Calculated properties

Measurements on unstrained MgRh6P4 (P-6m2) find a volume of 13.69 Å³/atom (diffraction). When MgRh6P4 (P-6m2) (+1% biaxial strain in the (0001) plane) is calculated with DFT (r2SCAN), the volume is 13.8 Å³/atom.